DFT results

According to PET-OMAD-S (machine-learned potential), Zn4SeSTe2 (space group P-42m) has a ΔH_mix relative to Zn2SeTe (P-4m2) and Zn2STe (P-4m2) of 0.917 meV per atom.
At the HSE06@PBE level, Rb2PtI6 (space group Fm-3m) shows a theoretical lowest direct bandgap of 1.146 eV. Experiment gives it a band gap of 1.33 eV (powder).
According to PBEsol, Hf1 Se2(001) (space group No. 14) (thickness t = 12.9 Å) has an ionisation energy of 5.35 eV.
According to HSE06, cubic SrF2 (space group Fm-3m) has a theoretical largest E_g near the Fermi energy of 8.996 eV and a theoretical E_LUMO − E_HOMO of 8.996 eV.